Computed values

| compound | space group | case | experiment | method | remark | result |
|---|---|---|---|---|---|---|
| SnGe | P6_3mc, no. 186 | - | - | PBEsol | - | mean atomic volume 28.5 Å³/atom |
| Na | Im-3m, no. 229 | +1% biaxial strain in the (110) plane, other dimensions held | unstrained Na (Im-3m): plasma energy 5.7 eV (Drude fit to optical data) | vdW-DF2 | - | electronic DOS in a window of about ±0.2 eV centered on the Fermi energy 0.427 states/eV per atom; average electron speed at the Fermi level 11.48 10⁵ m/s; direction-averaged ω_p 6.216 eV; ρ × λ (directional average) 13.97 10⁻¹⁶ Ω m²; E(ε) − E(0) 0.461 meV atom⁻¹; mean in-plane normal stress in the tension-positive convention 0.202 GPa |
| GaAlP2 | P3m1, no. 156 | -2% biaxial strain in the (0001) plane | - | PBEsol+D3 | - | E(ε) − E(0) 10.12 meV atom⁻¹; mean in-plane normal stress in the tension-positive convention -4.107 GPa |
| GeSiO4 | I-4, no. 82 | - | - | r²SCAN | - | effective mass of electrons 0.54 m_0 |
| marcasite-type RuP2 | - | - | volume 14.42 Å³/atom (diffraction) | r²SCAN | - | mean atomic volume 14.6 Å³/atom |
| K2PdBr4 | P4/mmm, no. 123 | +3% uniaxial strain along [001] | - | LDA | - | E(ε) − E(0) 1.833 meV atom⁻¹; uniaxial stress (tension positive) 0.632 GPa |
| Hf2TiC2N | P-3m1 | - | - | PBEsol | - | intrinsic resistivity at 300 K 11.1 μΩ-cm |
| Ca2N | R-3m | +1.5% biaxial strain in the (0001) plane | - | PET-OMAD-S (machine-learned potential) | without LO-TO splitting | highest Γ-point phonon frequency 387 cm^-1 |
| TiAl3-type NbGa3 | - | - | volume 15.65 Å³/atom (293 K, diffraction) | LDA | - | mean atomic volume 15.1 Å³/atom |
| BN | P-6m2 | - | BN (hexagonal (h-BN), P63/mmc): smallest direct gap 6.4 eV (film, 300 K, photocurrent spectroscopy) | GW (G0W0@PBE) | - | theoretical lowest direct bandgap 6.121 eV |
| bcc Mo | - | +3% uniaxial strain along [111] | unstrained Mo (Im-3m): resistivity 5.2 μΩ cm (bulk), resistivity 5 μΩ cm (bulk); unstrained Mo (bcc, Im-3m): electron–phonon coupling constant 0.41 (by McMillan's formula, from McMillan equation with mu* = 0.13) | r²SCAN | - | phonon-limited basal-plane resistivity at 300 K 5.665 μΩ-cm; phonon-limited electrical resistivity ρ_c at 300 K 5.667 μΩ-cm; electron-phonon interaction constant lambda 0.429; electron mean free path at 300 K 12.78 nm |
| CsCl-type CoAl | - | +2.25% uniaxial strain along [110] | - | PBEsol | - | electronic DOS in a window of about ±0.2 eV centered on the Fermi energy 0.424 states/eV per atom; direction-averaged ω_p 4.003 eV; ρ × λ (directional average) 17.10 10⁻¹⁶ Ω m²; E(ε) − E(0) 5.678 meV atom⁻¹; uniaxial stress (tension positive) 7.042 GPa |
| BaGaGeH | P3m1, no. 156 | - | - | PBEsol | - | bulk modulus K 49 GPa |
| GaInN2 | R3m, no. 160 | - | - | CHGNet 0.3.0 (machine-learned potential) | - | mean atomic volume 13.8 Å³/atom |
| TaRe | P4/nmm, no. 129 | - | - | PET-OMAD-S (machine-learned potential) | - | mean atomic volume 16.0 Å³/atom |
| Zr2Ni | I4/mcm, no. 140 | at 1.5 GPa | Zr2Ni (I4/mcm) at ambient pressure: volume 18.47 Å³/atom (diffraction) | r²SCAN | - | mean atomic volume 18.1 Å³/atom |
| ScAlAs2 | P3m1 | - | - | PET-MAD-S 1.6 (machine-learned potential) | - | elastic modulus C44 5.13 GPa; ν (Hill average) 0.408; longitudinal sound velocity v_l (polycrystalline) 4.656 km/s; polycrystalline transverse sound velocity 1.836 km/s; elastic-constant Debye temperature T_D 209.9 K |
| CdBeSeTe | P3m1, no. 156 | - | - | PBEsol | - | elastic modulus C33 124.1 GPa; elastic modulus C44 19.13 GPa; ν (Hill average) 0.321; longitudinal sound velocity v_l (polycrystalline) 3.765 km/s; polycrystalline transverse sound velocity 1.933 km/s; elastic-constant Debye temperature T_D 220.5 K |
| Al3PSb2 | Imm2, no. 44 | - | - | PBEsol | - | Hill shear modulus 33.11 GPa; Young's modulus (Voigt–Reuss–Hill average) 84.42 GPa; ν (Hill average) 0.275; Vickers hardness (empirical model) 5.000 GPa; longitudinal sound velocity v_l (polycrystalline) 5.310 km/s |
| fluorite-type PtSn2 | - | - | volume 22.25 Å³/atom (diffraction) | MACE-MPA-0 (machine-learned potential) | - | mean atomic volume 23.5 Å³/atom |
| Cs2SnBr4Cl2 | I4/mmm, no. 139 | - | - | optB88-vdW | - | effective mass of electrons 0.37 m_0 |
| antiperovskite Sc3InC | - | - | - | r²SCAN | - | softest optical mode frequency at q = 0 (negative if unstable) 141.3 cm^-1 |
| Tl3VSe4 | I-43m, no. 217 | - | - | GW (G0W0@PBE) | - | theoretical lowest direct bandgap 2.732 eV |
| rhombohedral GeTe | - | - | hole mass 0.3 m_e (2e+20 carriers per cm³, density-of-states) | r²SCAN | - | hole conductivity effective mass (directional harmonic mean) 0.186 m_0 |
| KI | Fm-3m, no. 225 | - | volume 43.78 Å³/atom (diffraction) | r²SCAN | - | mean atomic volume 44.7 Å³/atom |
| BaCO3 | R3m, no. 160 | +4.5% uniaxial strain along [0001], other dimensions held | - | r²SCAN | - | theoretical E_g 5.02 eV |
| Ta | Im-3m, no. 229 | - | - | LDA | - | electronic DOS in a window of about ±0.4 eV centered on the Fermi energy 1.296 states/eV per atom |
| CaSiO3 | R-3c, no. 167 | - | CaSiO3 (P-1): volume 13.26 Å³/atom (diffraction) | PBEsol | - | mean atomic volume 13.6 Å³/atom |
| BaMg4 | I4/mmm | - | - | PBEsol | - | electronic DOS in a window of about ±0.2 eV centered on the Fermi energy 0.843 states/eV per atom; elastic modulus C11 21.20 GPa; elastic modulus C12 26.60 GPa; elastic modulus C13 23.77 GPa; elastic modulus C33 38.26 GPa; elastic modulus C44 15.58 GPa |
| PbF2 | Fm-3m | - | highest zone-centre phonon 257 cm⁻¹ (300 K, Raman scattering) | PBEsol | without LO-TO splitting | highest Γ-point phonon frequency 251 cm^-1 |
| Hf2CP | R-3m, no. 166 | - | - | r²SCAN | - | ab-plane ρ × λ 10.44 10⁻¹⁶ Ω m²; ρ_0λ along c 28.23 10⁻¹⁶ Ω m² |
| CsRbO6Br2 | R3m, no. 160 | - | - | MACE-MPA-0 (machine-learned potential) | doubtful: it relaxed to a cell whose proportions differ from the given one's by over 8% | ΔE_f -0.85 eV per atom |